Computed values

Pb2CuWO6 in I4/m, under uniaxial strain of +1% in the [001] direction by DFT (PBEsol) -> mean transverse strain ε_trans -0.277 %
Nb4S3Se3Te2 in P3m1 by MACE-MPA-0 (machine-learned potential) (remark: doubtful: it includes the strain energy of another functional's geometry) -> formation enthalpy -0.77 eV atom⁻¹
AgAuO in Cmme, uniaxial [100] strain of +2.4%, laterally clamped by PBE0@PBE -> calculated band gap E_g 2.32 eV
YScNi2Ga10 in Pmmm by MACE-MPA-0 (machine-learned potential) -> volume per atom 17.1 Å³ per atom
WSnSi in Cmcm by DFT (LDA) (remark: doubtful) -> electronic DOS in a window of about ±0.2 eV centered on the Fermi energy 0.147 states/eV per atom
WMoSi4 in Cmmm by DFT (PBEsol) -> volume per atom 13.4 Å³ per atom
La2MgO4 in I4/mmm by CHGNet 0.3.0 (machine-learned potential) -> volume per atom 14.9 Å³ per atom
KYF4 in R-3m by DFT (PBEsol) -> volume per atom 15.7 Å³ per atom [measured: KYF4 (P32): volume 16.39 Å³/atom (293 K, diffraction)]
TaZrSe4 in P2/m, at the lattice parameters of TaPtSe4 by DFT (PBEsol) -> electronic DOS in a window of about ±0.2 eV centered on the Fermi energy 0.391 states/eV per atom
VSnPtSe6 in P3m1 by HSEsol -> maximum local spin moment 1.889 μ_B
HfW2N3 in P-3m1 by DFT (LDA) -> electronic DOS in a window of about ±0.2 eV centered on the Fermi energy 0.391 states/eV per atom
zinc-blende silicon carbide, under uniaxial strain of -1.2% in the [001] direction by GW (G₀W₀@LDA) -> calculated smallest valence-to-conduction band gap at the same k-point 5.724 eV [measured: unstrained SiC (cubic, F-43m): smallest direct gap 6.0 eV (300 K)]
PbCd3Te4 in R3m by DFT (PBE) -> a 4.708 angstrom, unit-cell edge length c 48.87 angstrom, calculated density 5.601 g/cc, mean distance to the closest neighbouring atom 2.903 angstrom
Ni2SeS in P-6m2, [1-100]–[0001] shear strain: +5.4% by DFT (PBE) -> mean distance to the closest neighbouring atom 2.367 angstrom, minimum distance from S to its nearest neighbors 2.327 angstrom, maximum first-shell S–neighbour separation r_max 2.564 angstrom
laurionite (HPbOCl) by rev-vdW-DF2 -> CBM effective mass 0.86 m₀
InAl3O6 in R3 by DFT (r2SCAN) (remark: doubtful: it includes the strain energy of another functional's geometry) -> formation enthalpy -2.94 eV atom⁻¹
ScGaAl2Se6 in R3 by DFT (r2SCAN) -> calculated density 4.903 g/cc, mean distance to the closest neighbouring atom 2.545 angstrom, a 6.536 angstrom, unit-cell edge length c 17.64 angstrom, mean distance between the selenium site and the 4 closest atoms 2.613 angstrom
LaCuO2 in P3m1 by SevenNet-0 (machine-learned potential) (remark: doubtful; without LO-TO splitting) -> highest optical phonon frequency at Γ 375 cm^-1 [measured: LaCuO2 (3-layer polytype, R-3m): highest zone-centre phonon 652 cm⁻¹ (powder, Raman)]
Pt3NiSi4 in Pm by PET-OMat-S (machine-learned potential) -> volume per atom 14.5 Å³ per atom
B2 rhodium aluminide by DFT (PBE) -> K_0 196 GPa
SnSi3C4 in Amm2, under uniaxial strain of -1.6% in the [100] direction by GFN1-xTB (tight binding) (remark: without LO-TO splitting) -> highest optical phonon frequency at Γ 816 cm^-1
HfTiSi2 in Cmmm by DFT (PBEsol) -> volume per atom 15.6 Å³ per atom
SrCaTiO4 in I4mm, -2% (001) biaxial strain by SevenNet-0 (machine-learned potential) -> volume per atom 13.0 Å³ per atom
Sn2GeSi7 in Cm, +2% biaxial strain parallel to (010), zero out-of-plane strain by DFT (PBE) -> ΔE vs. the undeformed cell 9.821 meV/atom, average in-plane normal stress (+ tensile, − compressive) 3.276 GPa